Simulation summary

crystal & symmetry & case & theory & remark & result & experiment \\
\hline
Al$_{2}$In$_{2}$Sb$_{3}$N & Cmm2, no. 35 & - & r2SCAN meta-GGA & - & calculated band gap E$_{g}$ 0.00 eV & - \\
SnF$_{2}$(111) slab & Fm$\bar{3}$m, no. 225 & thickness t = 13.4 Å & LAK & - & E$_{vac}$ − E$_{CBM}$ 1.84 eV & - \\
Sc2BiSbSe4Te2 & Cm & sheet, 1 layer & PET-OMat-S+D3(BJ) (machine-learned potential) & - & formation energy per atom -0.85 eV per atom & - \\
Cu & Fm-3m & - & EAM (force field) & - & bulk modulus B$_{0}$ 138 GPa & bulk modulus 137 GPa (300 K) \\
TaNbSe$_{2}$S$_{2}$I$_{4}$ & - & two-dimensional structure & PBE0@PBE & - & valence band maximum below the vacuum level 5.78 eV & - \\
TiCoNi$_{2}$Al$_{2}$(11$\bar{2}$0) slab & P3m1, no. 156 & thickness t = 4.1 Å & SevenNet-0 (machine-learned potential) & - & E$_{surf}$ 1.65 J m⁻² & - \\
Cd3HgZnTe5 & R3m & - & Stillinger-Weber (force field) & - & bulk modulus B$_{0}$ 45 GPa & - \\
SnTe$_{2}$ & Pa$\bar{3}$, no. 205 & point defect As$_{Te}$, 1 in every 16 substituted & DFT-LDA & - & average DOS within approximately ±0.4 eV of the Fermi level 0.306 states/eV per atom & - \\
BaCuZnAs$_{2}$ & I$\bar{4}$m2, no. 119 & point defect Cs$_{Ba}$, 1 in every 5 substituted & r2SCAN meta-GGA & - & average DOS within approximately ±0.4 eV of the Fermi level 0.447 states/eV per atom & - \\
InAlAs$_{2}$ & P1, no. 1 & point defect Vac$_{As}^{0}$ (site 1 of 6), 24-atom supercell, elemental reference states & DFT (PBEsol) & doubtful & formation energy E$_{f}$ 3.27 eV & - \\
PtSn$_{4}$ & Ccce, no. 68 & point defect Pd$_{Pt}$, x_Pd = 25% & DFT (PBE) & doubtful: differences from other cells or methods may come from unequal k-meshes, smearings or other settings & length of lattice vector a 6.549 Å; lattice parameter b 11.63 Å; lattice constant c 6.519 Å; per-atom volume change ΔV/V$_{0}$ 0.326 % & - \\
FePd & P6$_{3}$/mmc, no. 194 & - & SevenNet-0 (machine-learned potential) & - & elastic constant C$_{44}$ 42.89 GPa; Poisson's ratio from the Hill-averaged bulk and shear moduli 0.337; isotropic aggregate V$_{P}$ 4.470 km s⁻¹; transverse sound velocity v$_{t}$ of the polycrystalline aggregate 2.215 km s⁻¹; Debye temperature Θ$_{D}$ from the average sound velocity 307.2 K & - \\
HfZrTi$_{2}$Si$_{8}$ & C2, no. 5 & point defect Al$_{Si}$ (site 4 of 6), 1 in every 24 substituted & DFT (PBEsol) & doubtful: it relaxed to a cell whose proportions differ from the given one's by over 8% & average DOS within approximately ±0.4 eV of the Fermi level 0.264 states/eV per atom & - \\
Y$_{3}$TlZnAs$_{2}$P$_{2}$ & Cmm2, no. 35 & - & DFT (PBEsol) & doubtful & harmonic mean of the directional hole effective masses 0.808 m₀ & - \\
TiNbSi$_{2}$ & Immm, no. 71 & - & DFT (PBEsol) & - & average DOS within approximately ±0.2 eV of the Fermi level 0.485 states/eV per atom; average Fermi velocity 5.442 10⁵ m/s & - \\
rhombohedral BiI$_{3}$ & - & two-dimensional structure, 2-layer & r2SCAN+D3(BJ) & - & valence band maximum below the vacuum level 6.69 eV & BiI3 (R-3): ionisation energy 6.3 eV (film, ultraviolet photoelectron spectroscopy) \\
VSi & Amm2, no. 38 & - & DFT (PBE) & - & atomic volume 13.2 Å³/atom & - \\
zincblende InP(110) slab & - & thickness t = 8.4 Å & HSE06@PBE & - & E$_{vac}$ − E$_{CBM}$ 3.80 eV & electron affinity 4.38 eV (single crystal, (110) face, photoelectric threshold minus gap) \\
Li$_{5}$Cl$_{4}$Br & I4/mmm, no. 139 & - & r2SCAN meta-GGA & - & calculated largest eigenvalue gap in the neighborhood of the Fermi level 6.603 eV; calculated HOMO-LUMO gap 6.603 eV & - \\
Cd4Hg2SeS5 & P3m1 & - & DFT (PBEsol) & - & calculated band gap E$_{g}$ 0.18 eV & - \\
InAlO$_{3}$(11$\bar{2}$0) slab & R3c, no. 161 & thickness t = 10.4 Å & RPBE & - & valence band maximum below the vacuum level 6.45 eV & - \\
Na$_{2}$NiO$_{2}$ & C2/m, no. 12 & point defect Cu$_{Ni}$, 1 in every 7 substituted & BLYP & - & total spin moment m$_{s}$ of the cell 1 μB; largest on-site spin moment 0.493 μB & - \\
In2GaAlN4 & Cm & (010) surface, 5.0 Å film & DFT (PBE) & - & valence band maximum below the vacuum level 5.22 eV & - \\
InS & P-6m2 & sheet, 2 layers & HSEsol & - & calculated band gap E$_{g}$ 2.17 eV & bulk InS (orthorhombic, Pnnm): band gap 2.07 eV (4.2 K) \\
InGaSb$_{2}$(11$\bar{2}$0) slab & P3m1, no. 156 & thickness t = 8.9 Å & DFT (PBEsol) & - & E$_{surf}$ 0.40 J m⁻² & - \\
Ga$_{6}$Se$_{3}$Te$_{2}$S & - & two-dimensional structure & DFT (PBEsol) & - & length of lattice vector a 6.620 Å; out-of-plane distance between the outermost atoms 4.991 Å & - \\
ScAlN$_{2}$ & C2/m, no. 12 & point defect O$_{N}$ (next to 4 Al and 2 Sc), 1 in every 16 substituted & DFT (PBEsol) & - & calculated largest eigenvalue gap in the neighborhood of the Fermi level 0.801 eV; calculated HOMO-LUMO gap 0.000 eV & - \\
CoAl$_{2}$(11$\bar{2}$0) slab & P$\bar{3}$m1, no. 164 & thickness t = 6.9 Å & DFT (PBEsol) & - & average DOS within approximately ±0.2 eV of the Fermi level 0.804 states/eV per atom; spin polarisation in the vicinity of the Fermi level -37.04 %; largest on-site spin moment 1.182 μB & - \\
InGaAl2Sb4 & Pm & - & DFT (PBE) & - & length of lattice vector a 7.341 Å; lattice parameter b 4.456 Å; lattice constant c 7.722 Å & - \\
Ge$_{2}$SSe & Pmn2$_{1}$, no. 31 & at a (010) biaxial strain of +2.4%, indices referred to the ordered structure's axes & r2SCAN meta-GGA & - & calculated largest eigenvalue gap in the neighborhood of the Fermi level 1.381 eV; calculated HOMO-LUMO gap 1.381 eV & unstrained Ge2SSe (alloy, Pnma): band gap 1.28 eV (optical absorption) \\
antiperovskite Mn$_{3}$GaC & Pm$\bar{3}$m, no. 221 & - & r2SCAN meta-GGA & - & largest on-site spin moment 3.364 μB & ordered moment 1.8 μB (for Mn, neutron diffraction) \\
CdMg$_{2}$ZnO$_{4}$ & Pm, no. 6 & point defect Cd$_{i}^{0}$, cell size N$_{atoms}$ = 32 & r2SCAN+D4 & - & calculated largest eigenvalue gap in the neighborhood of the Fermi level 1.088 eV; calculated HOMO-LUMO gap 1.088 eV & - \\